1. GaAlO₃ (space group R3c): rSCAN calculated widest gap near the Fermi level 4.652 eV, calculated gap between filled and empty levels 4.652 eV [observed: GaAlO3 (alloy, R-3c): band gap = 6.45 eV (film, XPS energy-loss onset)]
2. (110) titanium nitride surface, 6.0 Å slab: PBE work function 3.30 eV [observed: TiN (Fm-3m): work function = 4.7 eV]
3. (001) rock-salt niobium carbide surface (space group Fm3̄m), 13.3 Å slab: r2SCAN work function 3.63 eV [observed: NbC (Fm-3m): work function = 3.8 eV]
4. MgCd₂Zn₃O₆ (space group P31m): PBEsol energy of formation -1.49 eV per atom
5. ScAl₃C₃ (space group P6₃/mmc), point defect Oᵢ×, vs. pure elements, 42 atoms/cell: SevenNet-0 (machine-learned potential) defect formation energy 0.42 eV
6. zinc tin nitride (space group R3m), point defect Sn(Zn)×, supercell size: 28 atoms: RPBE calculated gap between filled and empty levels 0.000 eV
7. InP, (110) film, about 8 Å thick: RPBE+D3 calculated band gap 1.40 eV
8. Ru₂Pt (space group Immm), point defect Pt(Ru)×, supercell size: 27 atoms: PBE density of states within about 0.4 eV of the Fermi level 0.955 states/eV per atom
9. (010) InGa₄As₃Sb₂ surface (space group Cm), 6.3 Å slab: PBEsol mean distance to the nearest neighbour 2.515 Å, distance between the film's outermost nuclei 4.909 Å, shortest distance between two atoms 2.443 Å
10. zinc-blende magnesium selenide (space group F4̄3m), point defect Al(Mg), 3.7% Al-doped: PBEsol (remark: doubtful: the moment doesn't fit the electron count, so bands are partly filled on this k-mesh) net spin moment of the cell 0.744 μB, largest spin moment on one atom 0.041 μB
11. MgCd2ZnO4 (space group P3m1), In substituting for Cd (site 1 of 2), 1 in 8: PBEsol lattice constant a 3.396 Å, lattice constant c 11.23 Å, mean distance from the doped site to its 4 nearest neighbours 2.081 Å, change in volume per atom 0.277 %
12. (110) zinc-blende cadmium sulfide surface (space group F4̄3m), 6.2 Å slab: PBE surface energy 0.38 J/m²
13. NiClI (space group R3m), nanosheet, layer count 2: revPBE calculated band gap 0.00 eV
14. (100) MnP-type iron monophosphide surface (space group Pnma), 10.2 Å slab: PBEsol (remark: not the ground state) mean distance to the nearest neighbour 2.199 Å, distance between the film's outermost nuclei 9.491 Å, shortest distance between two atoms 2.174 Å
15. ZrRuP (space group Pnma), (001) surface, 3.6 Å film: PBE work function 2.87 eV
16. Hf₃CN₂ (space group C2/m), point defect Cl(C), 1 out of 5: r2SCAN density of states within about 0.4 eV of the Fermi level 0.274 states/eV per atom
17. KBiS2 (space group R-3m), neutral Bi vacancy, 28-atom cell, from the pure elements: PBE defect formation energy 4.69 eV
18. LaIrGe3 (space group I4mm), (100) surface, 4.5 Å film: PET-OMat-S (machine-learned potential) surface energy 0.93 J/m²
19. Bi₂Sb₂SeTe₅ (space group C2/m), nanosheet, layer count 3: r2SCAN+D3(BJ) ionization potential 5.02 eV
20. monoclinic niobium ditelluride: PBEsol density of states within about 0.4 eV of the Fermi level 0.413 states/eV per atom
21. (112̄0) YScAlN₃ surface (space group P3m1), 6.4 Å slab: HSE06 calculated band gap 2.23 eV
22. L12 FeNi3 (space group Pm-3m), (111) surface, 4.0 Å film: PBEsol density of states within about 0.2 eV of the Fermi level 1.126 states/eV per atom, largest spin moment on one atom 2.844 μB
23. yttrium tantalate (space group P2₁), point defect v(Y)×, vs. pure elements, 24 atoms/cell: r2SCAN (remark: doubtful: it includes the strain energy of another functional's geometry) defect formation energy 13.25 eV
24. CaHfO2F2 (space group R3m), neutral F vacancy (7-fold site), 24-atom cell, from the pure elements: PBEsol defect formation energy 6.48 eV
25. ScAlN2 (space group R-3m), Hf substituting for Sc, under +2% of biaxial strain in the (0001) plane ({111} on the underlying cubic axes), 1 in 8: LDA substitution energy -0.08 eV
26. (0001) TiTa₂ surface (space group P3̄m1), 11.3 Å slab: vdW-DF2 (remark: doubtful: it includes the strain energy of another functional's geometry) surface energy 2.46 J/m²
27. Mo3CrN4 (space group P-6m2), neutral Cr vacancy, 32-atom cell, from the pure elements: r2SCAN defect formation energy 1.23 eV
28. MgCd2Te3 (space group Imm2), (010) surface, 13.7 Å film: PBE+D3 ionization potential 5.49 eV
29. Ge₃C (space group P3m1), point defect Si(Ge) (site 6 of 6), 1 out of 24: PBEsol substitution energy -0.13 eV
30. SnGeSeS (space group Amm2): r2SCAN (remark: doubtful: it includes the strain energy of another functional's geometry) energy of formation -0.23 eV per atom
31. (112̄0) K₂Pb₂PSb surface (space group P3m1), 8.9 Å slab: HSE06@PBE calculated band gap 0.74 eV
32. (010) TaNbP₂ surface (space group Pc), 9.4 Å slab: PET-OMat-S (machine-learned potential) surface energy 2.23 J/m²